According to DFT (PBEsol), MgZnO₂ (space group Pm, #6) has a theoretical direct gap E_g,dir of 1.664 eV. Experimentally, MgZnO2 (alloy, P63mc) has a band gap of 4.5 eV (film). According to GW (G0W0 from PBE), Cu₂InAlO₄ (space group P-3m1, #164) has a theoretical direct gap E_g,dir of 2.401 eV.